Calculated properties

- titanium hydride, (101) surface slab, thickness ~8 Å, O replacing the outermost H atoms: LDA computed band gap 0.00 eV
- BN (P-6m2), sheet, 1 layer: r²SCAN mean electron effective mass 0.94 m_e
- rhombohedral ScAlIn2O6 (scandium aluminum indium oxide) (R3, rhombohedral): SevenNet-l3i5 (machine-learned potential) shear modulus (Hill average) 72.02 GPa, Young's modulus (Hill average) 189.4 GPa, elastic constant C11 295.5 GPa, elastic constant C12 151.9 GPa, elastic constant C13 106.5 GPa, elastic constant C33 234.7 GPa
- tetragonal tantalum tetratelluride (P4/mcc, tetragonal), (100) slab, 6.6 Å slab: r²SCAN mean distance to the nearest neighbour 2.857 Å, distance between the film's outermost nuclei 4.326 Å, shortest distance between two atoms 2.838 Å
- W2ReMoS7Se (Pm): PBE+D3(BJ) formation energy -0.78 eV/atom
- hexagonal HfTaN2 (hafnium tantalum nitride) (P-6m2, hexagonal), nitrogen-site selenium (Se_N), 1 in every 18 substituted: PBEsol density of states within about 0.4 eV of the Fermi level 0.332 states/eV per atom
- MgO (Fm-3m), (110) surface, 6.0 Å film: PBEsol ionization energy 4.76 eV; vs measured: MgO (Fm-3m): ionisation energy 9.1 eV (UPS)
- In2SeS (Cm), sheet, 2 layers: vdW-DF-cx hole mass (harmonic mean over directions) 2.398 m_e
- orthorhombic silica (Pna21, orthorhombic), (010) slab, 7.1 Å slab: HSE06@PBE computed smallest direct gap 5.531 eV; vs measured: bulk SiO2 (P42/mnm): optical gap 8.75 eV (single crystal, 290 K, optical absorption threshold)
- PbSnI4 (P2/m), sheet, 1 layer: HSE06@PBE computed smallest direct gap 3.231 eV
- orthorhombic intermetallic MnFePtNi5 (Immm, orthorhombic), platinum-site cobalt (Co_Pt), 1 in every 4 substituted: PBEsol density of states within about 0.4 eV of the Fermi level 0.877 states/eV per atom, spin polarisation near the Fermi level -21.26 %, net spin moment of the cell 38.73 μB, largest spin moment on one atom 3.118 μB
- monoclinic SnPt2Se6 (tin platinum selenide) (C2/m, monoclinic), two-dimensional (2D) nanosheet, 2 layers thick: PBE+D3(BJ) mean distance to the nearest neighbour 2.540 Å, height between the outermost atoms 8.397 Å, mean spacing of the layers 5.370 Å
- orthorhombic CdZn3S2Se2 (Cmm2, orthorhombic), neutral vacancy on the sulfur sublattice (V_S), supercell size: 32 atoms, reference: pure elements: PBEsol formation energy 3.18 eV
- rhombohedral MnFeTi2O6 (manganese iron titanium oxide) (R3, rhombohedral), titanium-site tin (Sn_Ti) (site 2 of 2), 1 in every 8 substituted: PBEsol (remark: not the ground state) density of states within about 0.4 eV of the Fermi level 0.416 states/eV per atom, spin polarisation near the Fermi level -63.62 %, net spin moment of the cell 36 μB, largest spin moment on one atom 3.828 μB
- trigonal C2Si (P3m1, trigonal), (11-20) slab, 7.4 Å slab: SCAN computed band gap 0.00 eV
- FeB-type zirconium monosilicide, (010) slab, 5.7 Å slab: LDA work function 4.01 eV
- orthorhombic InCrO2Cl2 (Pmm2, orthorhombic), chromium-site zinc (Zn_Cr), 1 in every 4 substituted: rev-vdW-DF2 lattice constant a 3.416 Å, lattice constant b 3.908 Å, lattice constant c 8.012 Å, mean distance from the doped site to its 4 nearest neighbours 2.260 Å, change in volume per atom 0.598 %
- rhombohedral Al2SeS (R3m, rhombohedral): PBE+D3(BJ) lattice constant a 3.636 Å, lattice constant c 23.98 Å, density 2.994 g/cm³, mean distance to the nearest neighbour 2.382 Å, mean spacing of the layers 7.992 Å
- GaP (R-3m), (0001) surface, 6.4 Å film: LDA ionization energy 5.16 eV; vs measured: GaP (F-43m): ionisation energy 5.86 eV
- CuGaBr4 (C2/m): vdW-DF-cx volume 24.8 Å³/atom
- CrB-type strontium monosilicide, (100) slab, 7.2 Å slab: PBE+D3 (remark: doubtful: it includes the strain energy of another functional's geometry) surface energy 1.06 J/m2
- trigonal molybdenum phosphide (P3m1, trigonal), neutral phosphorus self-interstitial (P_i), cell size N_atoms = 36: r2SCAN+rVV10 density of states within about 0.4 eV of the Fermi level 0.378 states/eV per atom
- orthorhombic PdNiGe2 (palladium nickel germanide) (Pmc21, orthorhombic), (010) slab, 5.9 Å slab: r²SCAN work function 4.22 eV
- BaPb3 (R-3m), (0001) surface, 22.6 Å film: PBE work function 3.11 eV